At the r²SCAN+rVV10 level, InF3 in R-3c (no spin) shows a calculated least direct gap of 5.12 eV. When InF3 (R-3c) is measured, the band gap is 8.2 eV.

At the HSEsol level, Sc4Ti3O12 in P-1 shows a volume of 10.4 Å³ per atom.

According to RPBE, the (1 0 0) InNiAc surface in C2/m has an adsorption energy of H by RPBE of -0.15 eV, an adsorption energy of CO by RPBE of -0.37 eV and an adsorption energy of H less that of CO by RPBE of 0.22 eV.

At the r²SCAN, over all directions level, Bi2O2Se in I4/mmm shows an electron effective mass of 0.19 electron masses. Measurements on it find an electron mass of 0.17 m_e (tetragonal anti-ThCr2Si2 type, single crystal, in the basal plane, Shubnikov-de Haas).